DFT results

| Compound | Space group | System | Functional | Remark | Result | expt. |
|---|---|---|---|---|---|---|
| Fe3PtPdNi3 | P4mm, tetragonal | neutral point defect Ni_Pt, 32-atom host supercell, chemical potentials taken from the elemental phases | PET-OMat-S (machine-learned potential) | - | formation energy E_f 0.56 eV | - |
| (1 0 0) IrBiSe surface | P21/c, monoclinic | 12.7 Å thin film | r²SCAN | doubtful: the gap is so narrow that the bands may be crossed or inverted | calculated band gap E_g 0.11 eV | - |
| Mg2PtAg3O6 | C2/m, monoclinic | - | HSE | doubtful: it includes the strain energy of another functional's geometry | ΔH_f -1.09 eV/atom | - |
| (1 1 0) MgRhCuSn surface | F-43m, cubic | 4.4 Å thin film | SevenNet-l3i5 (machine-learned potential) | - | specific surface energy 0.73 J/m² | - |
| cubic Laves phase TiCo2 | - | point defect La_Ti, 1-in-8 replacement | GGA-PBEsol | - | energy of substitution 1.72 eV | - |
| Ti3Pt | Pm-3n, cubic | - | r2SCAN-L | - | volume per atom 16.0 A^3/atom | volume = 15.91 Å³/atom (diffraction) |
| Sr2BN2F | Pnma | - | DD-r2SCANH | - | calculated widest DOS gap near the Fermi level E_F 5.048 eV; calculated occupied-unoccupied gap 5.048 eV | - |
| Fe2Si3 | P-3m1, trigonal | neutral point defect V_Si (6-fold site), periodic cell with 30 atoms | r²SCAN | - | average outward breathing displacement of the defect's nearest neighbours -0.094 Å; maximum host-atom displacement Δr_max 0.095 Å | - |
| (1 1 0) ZrCoNiSn surface | F-43m, cubic | 11.0 Å thin film | TM | - | work function Φ 4.01 eV | - |
| (1 0 0) Fe3Al2B2 surface | Cmmm, orthorhombic | 5.8 Å thin film | HSE12 | doubtful: it includes the strain energy of another functional's geometry | specific surface energy 2.12 J/m² | - |
| BiO2 | Pnna | As substituting for Bi (site 1 of 2), 1 in 16 | SCAN+rVV10 | doubtful: it includes the strain energy of another functional's geometry | energy of substitution 0.24 eV | - |
| palmierite-type Ba3Nb2O8 | R-3m | - | AM05 | doubtful: it includes the strain energy of another functional's geometry | ΔH_f -2.87 eV/atom | - |